According to r²SCAN, Ca2PdIrIn (Pmmn) (2 + 2 superlattice) has a ρ of 7.254 g/cm3, a ⟨dNN⟩ of 2.807 angstrom, a lattice parameter a of 4.353 angstrom, a lattice constant b of 5.877 angstrom, a lattice constant c of 17.67 angstrom and an average distance from Ir to its 3 nearest neighbors of 2.669 angstrom.

At the r²SCAN level, orthorhombic WRu3Al2 (Cmmm, orthorhombic) shows a ρ of 10.78 g/cm3, a ⟨dNN⟩ of 2.610 angstrom, a lattice parameter a of 4.297 angstrom, a lattice constant b of 12.75 angstrom, a lattice constant c of 3.043 angstrom and an average distance from W to its 8 nearest neighbors of 2.617 angstrom.

At the GGA-PBEsol level, triclinic CoPdPt6Si2Ge2 (P1, triclinic) (superlattice period 2 + 2) shows a ρ of 14.72 g/cm3, a ⟨dNN⟩ of 2.402 angstrom, a lattice parameter a of 6.067 angstrom, a lattice constant b of 7.454 angstrom, a lattice constant c of 7.670 angstrom and an average distance from Ge to its 7 nearest neighbors of 2.523 angstrom.

According to GGA-PBEsol, tetragonal Pt2Co (I4/mmm, tetragonal) has a ρ of 18.23 g/cm3, a ⟨dNN⟩ of 2.596 angstrom, a lattice parameter a of 2.700 angstrom, a lattice constant c of 11.22 angstrom and an average distance from Co to its 12 nearest neighbors of 2.631 angstrom.

At the r²SCAN level, orthorhombic Hf2Zr2RuRh3 (Amm2, orthorhombic) (superlattice period 1 + 1) shows a ρ of 11.15 g/cm3, a ⟨dNN⟩ of 2.703 angstrom, a lattice parameter a of 4.438 angstrom, a lattice constant b of 3.248 angstrom, a lattice constant c of 19.61 angstrom and an average distance from Zr to its 5 nearest neighbors of 2.747 angstrom.

According to r²SCAN, monoclinic TaTiCo2Pt2Al2 (P2/m, monoclinic) (superlattice period 2 + 2) has a ρ of 11.70 g/cm3, a ⟨dNN⟩ of 2.568 angstrom, a lattice parameter a of 5.549 angstrom, a lattice constant b of 3.650 angstrom, a lattice constant c of 11.09 angstrom and a β angle of the conventional unit cell of 90.03 °.

At the r²SCAN level, tetragonal MoNi3Pd4 (P-4m2, tetragonal) shows a ρ of 10.85 g/cm3, a ⟨dNN⟩ of 2.638 angstrom, a lattice parameter a of 3.767 angstrom, a lattice constant c of 7.521 angstrom and an average distance from Pd to its 12 nearest neighbors of 2.663 angstrom.

At the GGA-PBEsol level, tetragonal LaYCd6 (P4/nmm, tetragonal) (superlattice period 2 + 2) shows a ρ of 8.163 g/cm3, a ⟨dNN⟩ of 3.074 angstrom, a lattice parameter a of 5.057 angstrom, a lattice constant c of 14.36 angstrom, an average distance from Y to its 8 nearest neighbors of 3.063 angstrom and an average distance from La to its 8 nearest neighbors of 3.139 angstrom.

At the GGA-PBEsol level, tetragonal TlRbLi2TeSe (P4mm, tetragonal) (superlattice period 1 + 1) shows a ρ of 5.189 g/cm3, a ⟨dNN⟩ of 2.902 angstrom, a lattice parameter a of 4.500 angstrom, a lattice constant c of 8.063 angstrom, an average distance from Te to its 4 nearest neighbors of 2.821 angstrom and an average distance from Se to its 4 nearest neighbors of 2.582 angstrom.

According to r²SCAN, A15 Mo3Ge (Pm-3n) has a ρ of 9.972 g/cm3, a ⟨dNN⟩ of 2.539 angstrom, a lattice parameter a of 4.933 angstrom and an average distance from Mo to its 14 nearest neighbors of 2.867 angstrom. In the lab, Mo3Ge (Pm-3n) shows a density of 9.97 g/cm³ (β-W type, X-ray density) and a = 4.933 Å (A15).

According to HSE, monoclinic MgZnPN3 (Cm, monoclinic) (superlattice period 2 + 2) has a ρ of 4.242 g/cm3, a ⟨dNN⟩ of 1.762 angstrom, a lattice parameter a of 5.534 angstrom, a lattice constant b of 9.516 angstrom, a lattice constant c of 9.673 angstrom and a β angle of the conventional unit cell of 90.10 °.

According to r²SCAN, tetragonal Nb4Cr2IrRh (P4/mmm, tetragonal) (superlattice period 1 + 1) has a ρ of 10.45 g/cm3, a ⟨dNN⟩ of 2.680 angstrom, a lattice parameter a of 3.114 angstrom, a lattice constant c of 12.64 angstrom, an average distance from Rh to its 14 nearest neighbors of 2.921 angstrom and an average distance from Ir to its 14 nearest neighbors of 2.930 angstrom.

According to r²SCAN, orthorhombic NbMoW6 (Pmmn, orthorhombic) (superlattice period 2 + 2) has a ρ of 16.65 g/cm3, a ⟨dNN⟩ of 2.746 angstrom, a lattice parameter a of 4.499 angstrom, a lattice constant b of 8.999 angstrom, a lattice constant c of 6.363 angstrom and an average distance from Nb to its 8 nearest neighbors of 2.765 angstrom.

At the GGA-PBEsol level, MnFeB (P4/mbm) (1 + 1 superlattice) shows a ρ of 7.927 g/cm3, a ⟨dNN⟩ of 2.095 angstrom, a lattice parameter a of 4.975 angstrom, a lattice constant c of 4.116 angstrom, an average distance from Mn to its 15 nearest neighbors of 2.444 angstrom and an average distance from Fe to its 15 nearest neighbors of 2.438 angstrom.

According to HSE, orthorhombic ordered BaZr0.5Ti0.5O3 (Cmcm, orthorhombic) (superlattice period 2 + 2) has a ρ of 6.212 g/cm3, a ⟨dNN⟩ of 2.172 angstrom, a lattice parameter a of 8.157 angstrom, a lattice constant b of 11.57 angstrom, a lattice constant c of 5.774 angstrom and an average distance from Ti to its 6 nearest neighbors of 1.990 angstrom.

According to r²SCAN, orthorhombic CoGe (Pnma, orthorhombic) has a ρ of 8.514 g/cm3, a ⟨dNN⟩ of 2.325 angstrom, a lattice parameter a of 5.351 angstrom, a lattice constant b of 3.149 angstrom, a lattice constant c of 6.091 angstrom and an average distance from Co to its 10 nearest neighbors of 2.562 angstrom. Measurements on CoGe (Ni3Sn4 type, C2/m) find a density of 8.24 g/cm³ (pycnometric).

According to r²SCAN, tetragonal YCoFeSiGe (P-4m2, tetragonal) (superlattice period 1 + 1) has a ρ of 6.695 g/cm3, a ⟨dNN⟩ of 2.425 angstrom, a lattice parameter a of 3.943 angstrom, a lattice constant c of 9.712 angstrom, an average distance from Ge to its 5 nearest neighbors of 2.364 angstrom and an average distance from Si to its 5 nearest neighbors of 2.311 angstrom.

At the r²SCAN level, orthorhombic Hf4Co2NiPd (Pmm2, orthorhombic) (superlattice period 1 + 1) shows a ρ of 12.69 g/cm3, a ⟨dNN⟩ of 2.619 angstrom, a lattice parameter a of 3.199 angstrom, a lattice constant b of 4.174 angstrom, a lattice constant c of 9.771 angstrom and an average distance from Ni to its 9 nearest neighbors of 2.660 angstrom.

According to r²SCAN, rhombohedral ordered Cd0.5Hg0.5Se0.5S0.5 (R-3m, rhombohedral) (superlattice period 2 + 2) has a ρ of 7.989 g/cm3, a ⟨dNN⟩ of 2.785 angstrom, a lattice parameter a of 3.960 angstrom, a lattice constant c of 38.94 angstrom, an average distance from Se to its 6 nearest neighbors of 2.842 angstrom and an average distance from S to its 6 nearest neighbors of 2.766 angstrom.

At the r²SCAN level, Cu4TiGeS6 (Cm) shows a ρ of 4.266 g/cm3, a ⟨dNN⟩ of 2.256 angstrom, a lattice parameter a of 6.494 angstrom, a lattice constant b of 11.04 angstrom, a lattice constant c of 6.475 angstrom and a β angle of the conventional unit cell of 108.1 °.

At the r²SCAN level, LiMgYAg (I-4m2) (3 + 3 superlattice) shows a ρ of 4.340 g/cm3, a ⟨dNN⟩ of 3.018 angstrom, a lattice parameter a of 4.991 angstrom, a lattice constant c of 21.01 angstrom, an average distance from Mg to its 8 nearest neighbors of 3.063 angstrom and an average distance from Li to its 8 nearest neighbors of 3.035 angstrom.

According to r²SCAN, Ni2GaSiGe2 (P1) has a ρ of 7.139 g/cm3, a ⟨dNN⟩ of 2.418 angstrom, a lattice parameter a of 5.614 angstrom, a lattice constant b of 5.615 angstrom, a lattice constant c of 6.014 angstrom and an average distance from Ga to its 10 nearest neighbors of 2.649 angstrom.

At the GGA-PBEsol level, tetragonal Co6NiPt (P4/mmm, tetragonal) (superlattice period 2 + 2) shows a ρ of 11.33 g/cm3, a ⟨dNN⟩ of 2.452 angstrom, a lattice parameter a of 2.541 angstrom, a lattice constant c of 27.56 angstrom, an average distance from Ni to its 12 nearest neighbors of 2.487 angstrom and an average distance from Pt to its 12 nearest neighbors of 2.599 angstrom.

According to HSE, trigonal SnPbMg2Se2Te2 (P3m1, trigonal) (superlattice period 2 + 2) has a ρ of 5.111 g/cm3, a ⟨dNN⟩ of 2.763 angstrom, a lattice parameter a of 4.257 angstrom, a lattice constant c of 32.62 angstrom, an average distance from Sn to its 3 nearest neighbors of 2.969 angstrom and an average distance from Pb to its 3 nearest neighbors of 3.004 angstrom.

According to r²SCAN, tetragonal Mo2RhCo (P4/mmm, tetragonal) has a ρ of 10.80 g/cm3, a ⟨dNN⟩ of 2.630 angstrom, a lattice parameter a of 2.682 angstrom, a lattice constant c of 7.558 angstrom and an average distance from Mo to its 12 nearest neighbors of 2.679 angstrom.

At the r²SCAN level, monoclinic ordered IrSi0.5Ge0.5P (Pm, monoclinic) (superlattice period 1 + 1) shows a ρ of 9.724 g/cm3, a ⟨dNN⟩ of 2.340 angstrom, a lattice parameter a of 5.336 angstrom, a lattice constant b of 2.886 angstrom, a lattice constant c of 6.066 angstrom and a β angle of the conventional unit cell of 90.69 °.

At the r²SCAN level, tetragonal Pd2AlCu (P4/mmm, tetragonal) (superlattice period 1 + 1) shows a ρ of 9.273 g/cm3, a ⟨dNN⟩ of 2.628 angstrom, a lattice parameter a of 3.972 angstrom, a lattice constant c of 3.443 angstrom, an average distance from Cu to its 8 nearest neighbors of 2.628 angstrom and an average distance from Al to its 8 nearest neighbors of 2.628 angstrom.

At the r²SCAN level, orthorhombic ZrGe2 (Cmcm, orthorhombic) shows a ρ of 7.177 g/cm3, a ⟨dNN⟩ of 2.678 angstrom, a lattice parameter a of 3.810 angstrom, a lattice constant b of 15.24 angstrom, a lattice constant c of 3.770 angstrom and an average distance from Zr to its 10 nearest neighbors of 2.899 angstrom. In experiments on it, a = 3.789, b = 14.975, c = 3.761 Å (cell quoted from the structure determination in Acta Cryst. 10, on the paper's own axes).

According to r²SCAN, monoclinic Hf8VMo (P2_1/m, monoclinic) (superlattice period 2 + 2) has a ρ of 12.54 g/cm3, a ⟨dNN⟩ of 2.783 angstrom, a lattice parameter a of 3.131 angstrom, a lattice constant b of 4.835 angstrom, a lattice constant c of 27.56 angstrom and a β angle of the conventional unit cell of 90.03 °.

According to r²SCAN, orthorhombic Mn2Cu5Ni5 (Pmc2_1, orthorhombic) (superlattice period 2 + 2) has a ρ of 8.700 g/cm3, a ⟨dNN⟩ of 2.464 angstrom, a lattice parameter a of 4.111 angstrom, a lattice constant b of 5.196 angstrom, a lattice constant c of 12.89 angstrom and an average distance from Cu to its 12 nearest neighbors of 2.539 angstrom.

At the r²SCAN level, orthorhombic IrPtSi2 (Pmc2_1, orthorhombic) (superlattice period 1 + 1) shows a ρ of 12.58 g/cm3, a ⟨dNN⟩ of 2.403 angstrom, a lattice parameter a of 3.546 angstrom, a lattice constant b of 6.046 angstrom, a lattice constant c of 5.460 angstrom and an average distance from Pt to its 10 nearest neighbors of 2.678 angstrom.

According to HSE, monoclinic ordered KAl0.5In0.5Sb (Cm, monoclinic) (superlattice period 3 + 3) has a ρ of 3.674 g/cm3, a ⟨dNN⟩ of 3.003 angstrom, a lattice parameter a of 34.10 angstrom, a lattice constant b of 4.593 angstrom, a lattice constant c of 8.139 angstrom and a β angle of the conventional unit cell of 99.58 °.